Formula  Symmetry  Case  Functional  Remark  Result  measured
rutile MgF2  P4_2/mnm  -  r2SCAN+D4  -  mean atomic volume 11 Å³/atom  volume = 10.88 Å³/atom (diffraction)
CaMn2P2 (calcium manganese phosphide)  P-3m1  -0.75% uniaxial deformation along [0001]  HSE06  doubtful  mean atomic volume 21 Å³/atom  -
Sb2O2S  C2/c  -  PBEsol  -  mean distance between the antimony site and the 3 closest atoms 2.164 Å  -
Sr3SbBr3  Pm-3m  -  HSE06  -  theoretical band-gap energy 2.3 eV  -
LuSc2InN  P4/mmm  -  PBEsol  -  ΔHf -1.2 eV/atom  -
ScAl2N3 (scandium aluminum nitride)  P3m1  -  HSE12  -  theoretical smallest valence-to-conduction band gap at the same k-point 4.620 eV  -
Mn2GaC (manganese gallium carbide)  C2/m  -  HSE06  doubtful  mean atomic volume 12 Å³/atom  -
intermetallic NbRh2Hg  I4/mmm  +1% equibiaxial strain in (001)  BEEF-vdW  -  mean atomic volume 17 Å³/atom  -
Sc2In3GaN6 (scandium indium gallium nitride)  C2/m  -  PBEsol  -  low-frequency dielectric constant 53  -
Eu2O2Se  P-3m1  -3% uniaxial deformation along [11-20]  SCAN+rVV10  -  total magnetic moment per atom 2.4 μB per atom  -
Rb4KH5 (rubidium potassium hydride)  R-3m  -2% equibiaxial strain in (0001)  PBEsol  -  softest optical mode frequency at q = 0 (negative if unstable) 34.34 cm^-1; average electronic part of the relative permittivity 2.973; n_avg (long-wavelength limit, mean over directions) 1.724; signed birefringence (nε − nω) 0.004  -
YCuSe2 (yttrium copper selenide)  P2/m  -  r2SCAN  -  softest optical mode frequency at q = 0 (negative if unstable) 73.71 cm^-1; κl,avg (300 K) 2.427 W m-1 K-1; mean κ_lat of the monoisotopic crystal at T = 300 K 2.437 W m-1 K-1  -